DFT results

AcMnPtO6 [P312] by r2SCAN -> nearest-neighbour bond length d(Mn–O) 1.89 Å, nearest-neighbour bond length d(Pt–O) 1.98 Å, nearest-neighbour bond length d(Ac–O) 2.51 Å
MgMnF4 [C2/c] by HSE06 -> largest magnitude of the magnetisation integrated over one Mn-centred atomic sphere 4.29 μ_B
NaV3(PO4)3 [Ima2] by r2SCAN+U -> shear modulus G 62.2 GPa, E-modulus 155 GPa, transverse contraction ratio 0.25, mass density 3.40 g/cm³, bulk modulus of elasticity 103 GPa, universal anisotropy index A^U 0.35
Bi2MnTe4 (bismuth manganese telluride) [C2/m] by r2SCAN+rVV10 -> hole effective mass at 12° from the c axis 0.55 m0, hole effective mass along the b axis 1.4 m0, hole effective mass at 12° from the a* axis 1.8 m0
CrVO3 (chromium vanadium oxide) [P-1] by r2SCAN+U -> formation energy from the elements -2.44 eV/atom
CaMoO4 (calcium molybdenum oxide) [C2/m] by GW (G0W0 from r2SCAN) -> calculated energy band gap 6.89 eV [measured: CaMoO4 (I41/a): band gap 4.76 eV (single crystal, optical absorption edge)]
intermetallic MgIn [C2/m] by r2SCAN -> mean net atomic charge of Mg from Bader analysis 1.41 e, mean net atomic charge of In from Bader analysis -1.41 e
LaY2In3Te6 [C2/m] by r2SCAN+rVV10 -> stiffness matrix element C44 29.0 GPa, stiffness matrix element C55 29.0 GPa, stiffness matrix element C66 21.3 GPa, stiffness matrix element C15 -12.7 GPa, stiffness matrix element C25 12.7 GPa, stiffness matrix element C35 0.1 GPa